Benchmark for Ba3Ho4O9 (R3)

Volume. Calculations give 16.72 Å³/atom with hybrid DFT (HSE06), 16.77 Å³/atom with DFT (r2SCAN) and 16.44 Å³/atom with DFT (PBEsol). Measurements give 16.86 Å³/atom (diffraction).